Computed values

Zn-Si co-doped wurtzite GaN with 8.33% Zn and 8.33% Si on the cation sites, (0001) thin film under 0% biaxial strain, one quasirandom Ga40Zn4Si4N48 supercell; r2SCAN+rVV10 (remark: not checked against measurements); unit-cell edge length a: 3.162 Å; c: 5.157 Å
polar o-Hf0.5Zr0.5O2 with 6.25% of the cations replaced by La and 1.56% of the O sites left vacant as compensation, (001) thin film under +2% biaxial strain, one quasirandom Hf15Zr15La2O63 supercell; PBEsol (remark: not checked against measurements); unit-cell edge length a: 5.377 Å; lattice constant b: 5.161 Å; c: 5.041 Å
wurtzite Al0.75Sc0.25N with Mg on 2.08% of the cation sites and Hf on 2.08% of the cation sites, stress-free, one quasi-random Al34Sc12HfMgN48 cell; HSE06 (remark: not checked against measurements); unit-cell edge length a: 3.237 Å; c: 5.007 Å
magnesium and titanium co-doped zinc blende AlN, 16.7 at.% Mg and 16.7 at.% Ti on the cation sublattice, cell and ions relaxed to zero stress, single Al32Mg8Ti8N48 SQS cell; r2SCAN+rVV10 (remark: not checked against measurements); unit-cell edge length a: 4.454 Å
polar orthorhombic (Pca21) Hf0.25Zr0.75O2 with uncompensated vacancies on 6.25% of the O sites, stress-free, one quasi-random Zr24Hf8O60 cell; r2SCAN (remark: not checked against measurements); unit-cell edge length a: 5.267 Å; lattice constant b: 5.064 Å; c: 5.061 Å
polar orthorhombic (Pca21) HfO2 with N on 1.56% of the anion sites and F on 1.56% of the anion sites, fully relaxed Hf32O62NF supercell; LDA (remark: not checked against measurements); unit-cell edge length a: 5.183 Å; lattice constant b: 4.981 Å; c: 5.006 Å
rutile TiO2 with 1 Al_Ti and 1 Li_i per 8-f.u. cell, lowest-energy arrangement identified, zero stress, space group P1, ideal rutile cell setting with a ≤ b; r2SCAN+rVV10 (remark: not checked against measurements); unit-cell edge length a: 4.559 Å; lattice parameter b: 4.667 Å; lattice constant c: 2.925 Å; volume per formula unit: 31.12 Å³; maximum deviation from 90° of the angles between lattice vectors: 0.5 degrees
lanthanum-doped wurtzite Al0.83Sc0.17N (4.17% of cation sites), cell and ions relaxed to zero stress, single Al38Sc8La2N48 SQS cell; PBEsol (remark: not checked against measurements); unit-cell edge length a: 3.219 Å; c: 5.063 Å
perovskite SrTiO3:Ba (3 Ba_Sr per 8 f.u.), Cm structure, one quasi-random supercell, no external stress, pseudo-cubic axes a, b, c from shortest to longest; PBEsol (remark: not checked against measurements); unit-cell edge length a: 3.927 Å; lattice parameter b: 3.930 Å; lattice constant c: 3.930 Å; volume per formula unit: 60.66 Å³; avg. ∠M–X–M (X = anion linking MX₆ octahedra): 174.3 degrees; maximum deviation from 90° of the angles between lattice vectors: 0.1 degrees
NaCl-type AlN with 8.33% Ca and 8.33% Si substitution on the cation sublattice, cell and ions relaxed to zero stress, single Al40Ca4Si4N48 SQS cell; PBEsol (remark: not checked against measurements); unit-cell edge length a: 4.108 Å
polar orthorhombic (Pca21) Hf0.5Zr0.5O2 with Ti on 6.25% of the cation sites, (001) film at 0% biaxial strain, one quasi-random Hf15Zr15Ti2O64 cell; r2SCAN+rVV10 (remark: not checked against measurements); unit-cell edge length a: 5.243 Å; lattice constant b: 5.019 Å; c: 5.049 Å
Hf0.5Zr0.5O2:(Ga,V) in the polar Pca2₁ phase, on 9.38% and 9.38% of cation sites respectively, cell and ions relaxed to zero stress, single Hf13Zr13Ga3V3O64 SQS cell; PBEsol (remark: not checked against measurements); unit-cell edge length a: 5.279 Å; lattice constant b: 4.985 Å; c: 5.030 Å
AlN in the flat-layer P6_3/mmc-type hexagonal structure (planarity imposed), 4.17% of cation sites occupied by B, epitaxial constraint: wurtzite-phase (0001), biaxial strain +2%, single quasirandom configuration, Al46B2N48; r2SCAN+rVV10 (remark: not checked against measurements); unit-cell edge length a: 3.144 Å; c: 4.362 Å
rock salt Al0.75Sc0.25N with Gd on 8.33% of the cation sites, stress-free, one quasi-random Al32Sc12Gd4N48 cell; LDA (remark: not checked against measurements); unit-cell edge length a: 4.235 Å
indium-doped wurtzite AlN (16.7% of cation sites), (0001) thin film under +3% biaxial strain, one quasirandom Al40In8N48 supercell; r2SCAN (remark: not checked against measurements); unit-cell edge length a: 3.272 Å; c: 5.015 Å
sphalerite-structure GaN:Sc (50 at.% of cations), cell and ions relaxed to zero stress, single Ga24Sc24N48 SQS cell; PBEsol; unit-cell edge length a: 4.672 Å
zinc blende Al0.83Sc0.17N with La on 2.08% of the cation sites, stress-free, one quasi-random Al39Sc8LaN48 cell; PBEsol (remark: not checked against measurements); unit-cell edge length a: 4.478 Å
hexagonal Al0.67Sc0.33N (layered, basal planes fixed flat) with site occupancies of 2.08% Mg (cation) and 2.08% O (anion), cell and ions relaxed to zero stress, single Al31Sc16MgN47O SQS cell; LDA (remark: not checked against measurements); unit-cell edge length a: 3.411 Å; c: 4.232 Å
wurtzite-phase GaN, (0001)-oriented film, +3% biaxial strain; PBEsol (remark: not checked against measurements); unit-cell edge length a: 3.278 Å; c: 5.111 Å
anatase cell of 16 TiO2 units in which gadolinium replaces 2 of the titanium atoms and 1 oxygen atom is missing, energetically preferred among sampled configurations, mechanically free, P1 structure, axes a ≤ b of the anatase parent cell; r2SCAN+rVV10 (remark: not checked against measurements; the anatase cell is probably only metastable); unit-cell edge length a: 3.780 Å; lattice parameter b: 3.813 Å; lattice constant c: 10.064 Å; volume per formula unit: 36.26 Å³; maximum deviation from 90° of the angles between lattice vectors: 0.4 degrees
yttrium-doped wurtzite Al0.75Sc0.25N (16.7% of cation sites), (0001) thin film under +1% biaxial strain, one quasirandom Al28Sc12Y8N48 supercell; r2SCAN (remark: not checked against measurements); unit-cell edge length a: 3.388 Å; c: 5.012 Å
polar orthorhombic (Pca21) ZrO2, (111) film at 0% biaxial strain; LDA (remark: not checked against measurements); unit-cell edge length a: 5.214 Å; lattice constant b: 5.016 Å; c: 5.030 Å
periodic (001) heterostructure of rutile-structured TiO2 and HfO2, 1 and 3 cation planes in turn, stress-free, space group Cmmm, the ideal rutile cell's axes a ≤ b; PBEsol (remark: not checked against measurements); unit-cell edge length a: 4.769 Å; lattice parameter b: 4.769 Å; lattice constant c: 3.148 Å; volume per formula unit: 35.81 Å³; maximum deviation from 90° of the angles between lattice vectors: 0.1 degrees
wurtzite ZnO with Mg on 66.7% of the cation sites, (0001) film at +1% biaxial strain, one quasi-random Mg32Zn16O48 cell; r2SCAN+rVV10 (remark: not checked against measurements); unit-cell edge length a: 3.290 Å; c: 5.032 Å
antimony-doped wurtzite GaN (8.33% of cation sites), cell and ions relaxed to zero stress, single Ga44Sb4N48 SQS cell; r2SCAN (remark: not checked against measurements); unit-cell edge length a: 3.225 Å; c: 5.250 Å
polar o-ZrO2 with 3.12% of the cations replaced by Ca and 1.56% of the O sites left vacant as compensation, (001) thin film under -2% biaxial strain, one quasirandom Zr31CaO63 supercell; LDA (remark: not checked against measurements); unit-cell edge length a: 5.110 Å; lattice constant b: 4.920 Å; c: 5.126 Å
polar orthorhombic (Pca21) ZrO2 with Si on 6.25% of the cation sites, (111) film at +1% biaxial strain, one quasi-random Zr30Si2O64 cell; LDA (remark: not checked against measurements; the polar phase is strongly distorted); unit-cell edge length a: 5.236 Å; lattice constant b: 5.027 Å; c: 5.017 Å
polar o-ZrO2 with 6.25% of the cations replaced by Ga and 1.56% of the O sites left vacant as compensation, (001) thin film under 0% biaxial strain, one quasirandom Zr30Ga2O63 supercell; PBEsol (remark: not checked against measurements); unit-cell edge length a: 5.247 Å; lattice constant b: 5.041 Å; c: 5.067 Å
o-HfO2:Zr (Pca2₁, 25% of cations) with the dopants filling successive neighbouring cation planes stacked along [010], fully relaxed Hf24Zr8O64 supercell; LDA; unit-cell edge length a: 5.190 Å; lattice constant b: 4.987 Å; c: 5.005 Å
TlLi3 (Fm-3m); RPBE; lattice parameter along the a axis: 6.795 Å; vs measured: a = 6.671 Å (diffraction)
Si,C-codoped wurtzite AlN with 8.33% of the cation sites occupied by Si and 8.33% of the anion sites by C, cell and ions relaxed to zero stress, single Al44Si4C4N44 SQS cell; HSE06 (remark: not checked against measurements); unit-cell edge length a: 3.105 Å; c: 4.969 Å
rock-salt hafnium mononitride; PBEsol; lattice parameter along the a axis: 4.5019 Å; vs measured: a = 4.525 Å (rock-salt)